DFT results

formula, symmetry, theory, result, observed
Y6Rh4Zn5Au, Amm2, PET-OMAD-S (machine-learned potential), VRH shear modulus G 34.23 GPa; E_Hill 90.87 GPa; maximum zone-centre phonon frequency ω_max of the modelled cell 210.9 cm^-1; formation energy referenced to the P-62m phases of Y3Rh2Au3 and Y3Rh2Zn3 -6.289 meV atom⁻¹; Poisson's ratio (Voigt–Reuss–Hill average) 0.328; polycrystalline P-wave velocity 4.159 km/s, -
monoclinic Al4As2GaInP4, No. 8, MACE-MPA-0 (machine-learned potential), VRH shear modulus G 39.09 GPa; E_Hill 101.7 GPa; maximum zone-centre phonon frequency ω_max of the modelled cell 423.6 cm^-1; formation energy referenced to the Cm phases of In5GaP4As2 and Al5GaP4As2 6.898 meV atom⁻¹; Poisson's ratio (Voigt–Reuss–Hill average) 0.301; empirically estimated Vickers hardness 5.903 GPa, -
Ge3Sn3Si2, Cm, GFN1-xTB (tight binding), VRH shear modulus G 25.21 GPa; E_Hill 67.52 GPa; maximum zone-centre phonon frequency ω_max of the modelled cell 429.8 cm^-1; formation energy referenced to the I-42m phases of Ge3Si5 and Ge3Sn5 -3.007 meV atom⁻¹; Poisson's ratio (Voigt–Reuss–Hill average) 0.340; empirically estimated Vickers hardness 3.806 GPa, -
CrSi2, Fddd, GGA-PBEsol, VRH shear modulus G 146.6 GPa; E_Hill 357.0 GPa; Poisson's ratio (Voigt–Reuss–Hill average) 0.217; polycrystalline P-wave velocity 8.861 km/s; polycrystalline transverse sound velocity 5.325 km/s; θ_D^el 775.1 K, "CrSi2 (P6222): shear modulus 147 GPa, Young's modulus 347 GPa, Poisson's ratio 0.16 (single crystal), Debye temperature 793 K (single crystal, from elastic constants, from the single-crystal elastic constants of Nakamura)"
hexagonal Hf6VAs2 (hafnium vanadium arsenide), No. 189, PET-MAD-S 1.6 (machine-learned potential), VRH shear modulus G 61.88 GPa; E_Hill 159.7 GPa; single-crystal elastic constant C11 205.2 GPa; single-crystal elastic constant C12 103.3 GPa; single-crystal elastic constant C13 92.28 GPa; single-crystal elastic constant C33 164.7 GPa, -
rhombohedral MgHgZn2S4 (magnesium mercury zinc sulfide), No. 160, PET-OMat-S (machine-learned potential), VRH shear modulus G 23.77 GPa; E_Hill 62.84 GPa; single-crystal elastic constant C11 91.12 GPa; single-crystal elastic constant C12 44.11 GPa; single-crystal elastic constant C13 37.42 GPa; single-crystal elastic constant C33 110.4 GPa, -
monoclinic K4Pd2SeTe3, No. 8, HSE06, VRH shear modulus G 7.77 GPa; E_Hill 21.05 GPa; formation energy referenced to the Cmc21 phases of K2PdSe2 and K2PdTe2 9.655 meV atom⁻¹; Poisson's ratio (Voigt–Reuss–Hill average) 0.354; polycrystalline P-wave velocity 2.853 km/s; polycrystalline transverse sound velocity 1.355 km/s, -
Ag3AuIn4Sn4, P-43m, MACE-MPA-0 (machine-learned potential), VRH shear modulus G 13.43 GPa; E_Hill 37.06 GPa; maximum zone-centre phonon frequency ω_max of the modelled cell 129.6 cm^-1; formation energy referenced to the F-43m phases of AgInSn and AuInSn 1.572 meV atom⁻¹; Poisson's ratio (Voigt–Reuss–Hill average) 0.380; polycrystalline P-wave velocity 2.974 km/s, -